DFT results

C<sub>8</sub>CrSi<sub>4</sub>Zr<sub>3</sub> (space group P1) was studied in TM, where its density of states N(E) averaged over approximately E<sub>F</sub> ± 0.4 eV equals 0.277 states/eV per atom, its spin polarization near the Fermi level equals 28.29 % and its maximum local spin moment equals 1.079 μ_B.
Au3Zn (space group Immm) was studied in MACE-MPA-0 (machine-learned potential), where its lowest zone-center optical phonon frequency (negative if imaginary) equals 54.77 cm-1.
Cd<sub>2</sub>InLaSi (space group I4mm) (on the lattice of Mg2LaInSi) was studied in PBEsol, where its density of states N(E) averaged over approximately E<sub>F</sub> ± 0.2 eV equals 0.530 states/eV per atom.
dipotassium monoxide (space group Pnma) was studied in AM05 (remark: doubtful: it includes the strain energy of another functional's geometry), where its ΔE<sub>f</sub> equals -1.09 eV per atom. Experiment gives K2O (Fm-3m) a formation enthalpy of -363.3 kJ/mol (298 K, Kubaschewski thermochemical tables).